Simulation summary

GGA-PBE predicts that BiNbO₄ (No. 13) has a heat of formation of -2.10 eV per atom.

GGA-PBE predicts that SrMg2Ag (Cmcm) has a heat of formation of -0.22 eV per atom.

rev-vdW-DF2 gives PbTeI₆ (No. 148) a heat of formation of -0.25 eV per atom.

r²SCAN gives Ba₂YAuO₆ (No. 225) a heat of formation of -2.32 eV per atom.

r²SCAN predicts that cubic perovskite RbTaO₃ has a heat of formation of -2.83 eV per atom.

r²SCAN gives BaBrO2(ClO2) (Cm) (no spin) a heat of formation of -0.87 eV per atom.

r2SCAN+rVV10 predicts that RbTl2BrCl2 (P4/mmm) has a heat of formation of -1.48 eV per atom.

r²SCAN gives KRu₂B₂ (No. 139) a heat of formation of -0.07 eV per atom.

r²SCAN gives RbAlTiO₄ (No. 33) a heat of formation of -3.05 eV per atom.

HSE06 predicts that CsHgBO3 (P213) has a heat of formation of -1.58 eV per atom.

r²SCAN predicts that K₃Sb₄O₁₀(BO₃) (No. 2) has a heat of formation of -1.85 eV per atom.

r²SCAN predicts that Nd2TiO2N2 (P4/nmm) (no spin) has a heat of formation of -2.51 eV per atom.

r²SCAN gives CaTa₂S₄ (No. 44) a heat of formation of -1.57 eV per atom.

r2SCAN+rVV10 gives RbGaCl₄ (No. 62) a heat of formation of -1.81 eV per atom.

r²SCAN gives CsRbAu (Pnma) a heat of formation of -0.20 eV per atom.

r²SCAN predicts that CsTaWO₆ (No. 160) has a heat of formation of -2.42 eV per atom.

r2SCAN+rVV10 predicts that Hg₃I (No. 139) has a heat of formation of -0.07 eV per atom.

r²SCAN predicts that Na₂BeSiO₄ (No. 8) has a heat of formation of -2.62 eV per atom.

r²SCAN gives RaPtF₆ (No. 148) a heat of formation of -2.66 eV per atom.

r²SCAN gives ZnInGeN₃ (No. 4) a heat of formation of -0.21 eV per atom.

r²SCAN gives BaSrHf₂O₆ (No. 44) a heat of formation of -3.64 eV per atom.

GGA-PBEsol predicts that Ni₄PtGaAs (No. 123) has a heat of formation of -0.36 eV per atom.

r2SCAN+rVV10 predicts that SnTe (No. 63) has a heat of formation of -0.26 eV per atom. In the lab, SnTe (Fm-3m) shows a formation enthalpy of -60.6 kJ/mol (give or take 0.043, at 298 K, by mass spectrometry of the vapour).

r²SCAN gives Ti₄GeSiN₂ (No. 187) a heat of formation of -1.28 eV per atom.